Simulation summary

Task: estimate the SevenNet-0 (machine-learned potential) result for tetragonal Ni₃CoGe₂Si₂ (#99) (uniaxially strained by +1.6% along [001]).
Answer: average volume per atom 12.4 Å^3/atom

Q: What does SevenNet-l3i5 (machine-learned potential) give for tetragonal SnAl₂PbO₆ (#121)?
A: The average volume per atom is 10.8 Å^3/atom.

Q: What does GGA-PBE give for monoclinic ordered Ga₀.₄Al₀.₆ (#12) (-3.6% (001) biaxial strain)?
A: The average volume per atom is 17.0 Å^3/atom.

When ZnTe (F-43m) is measured, the volume is 28.08 Å³/atom (diffraction).
Task: estimate the GGA-PBEsol result for hexagonal ZnTe (#181).
Answer: average volume per atom 25.2 Å^3/atom

When Ga2O3 (C2/m) is measured, the volume is 10.44 Å³/atom (273 K, diffraction).
Q: What does GFN1-xTB (tight binding) give for beta-Ga₂O₃?
A: The average volume per atom is 11.2 Å^3/atom.

Q: What does PBE+U give for Pb2SnTiO6 (Fm-3m)?
A: The average volume per atom is 13.4 Å^3/atom.

Task: estimate the r²SCAN result for trigonal ZnCd₂SeTe₂ (#156) (+1.5% (0001) biaxial strain).
Answer: average volume per atom 31.2 Å^3/atom

Task: estimate the rev-vdW-DF2 result for Ca3SiTe (P-6m2).
Answer: average volume per atom 29.6 Å^3/atom

Q: What does PBE+D3(BJ) give for WRuO4 (P-6m2)?
A: The average volume per atom is 11.6 Å^3/atom.

Q: What does DFT-LDA give for orthorhombic ordered Cd₀.₅Zn₀.₅S₀.₅Se₀.₅ (#25)?
A: The average volume per atom is 23.2 Å^3/atom.

Experimentally, NiAs (P63/mmc) has a volume of 14.07 Å³/atom (diffraction).
Task: estimate the revPBE result for nickeline (NiAs) (#194) (initial space group P63/mmc).
Answer: average volume per atom 15.0 Å^3/atom

Q: What does SevenNet-l3i5 (machine-learned potential) give for trigonal Al₂GaPAs₂ (#156) (uniaxially strained by -1% along [0001])?
A: The average volume per atom is 22.4 Å^3/atom.

Q: What does GGA-PBEsol give for tetragonal CdHf₂ (#139)?
A: The average volume per atom is 20.9 Å^3/atom.

Q: What does PET-OMat-S+D3(BJ) (machine-learned potential) give for hexagonal ordered W₀.₅Mo₀.₅S₂ (#187)?
A: The average volume per atom is 17.6 Å^3/atom.

Measurements on unstrained SnF2 (P212121) find a volume of 18.11 Å³/atom (diffraction).
Task: estimate the rev-vdW-DF2 result for β-SnF₂ (#19) (uniaxially strained by -2% along [100]).
Answer: average volume per atom 17.1 Å^3/atom

As measured, unstrained PbTiO3 (P4mm) has a volume of 12.66 Å³/atom (90 K, diffraction).
Q: What does r²SCAN give for PbTiO3 (P4mm) (+1.2% biaxial strain in the (001) plane)?
A: The average volume per atom is 12.7 Å^3/atom.

Task: estimate the GGA-PBEsol result for orthorhombic Ti₂ZrN₃ (#71) (+1% (001) biaxial strain).
Answer: average volume per atom 10.4 Å^3/atom

Q: What does PET-OMat-S+D3(BJ) (machine-learned potential) give for MnCdCu4Si2Se8 (Pm)?
A: The average volume per atom is 21.6 Å^3/atom.

Q: What does PET-OMat-S (machine-learned potential) give for chalcopyrite SnCdAs₂ (#122)?
A: The average volume per atom is 29.6 Å^3/atom.

Q: What does GGA-PBEsol give for hexagonal NbYN₂S (#187) (uniaxially strained by +0.5% along [0001])?
A: The average volume per atom is 14.6 Å^3/atom.

In the lab, Cu3N (Pm-3m) shows a volume of 13.87 Å³/atom (diffraction).
Task: estimate the AM05 result for cubic Cu₃N.
Answer: average volume per atom 13.6 Å^3/atom

Q: What does GGA-PBEsol give for rhombohedral Ni₃Ru₂Ta₂Si₈ (#160) (+1% (0001) biaxial strain)?
A: The average volume per atom is 14.7 Å^3/atom.

In the lab, CdSb (Pbca) shows a volume of 28.46 Å³/atom (diffraction).
Q: What does r²SCAN give for CdSb (P4/mmm)?
A: The average volume per atom is 27.9 Å^3/atom.

Task: estimate the r²SCAN+rVV10 result for trigonal GeBi₃SbTe₇ (#156) (+2.4% (0001) biaxial strain).
Answer: average volume per atom 33.8 Å^3/atom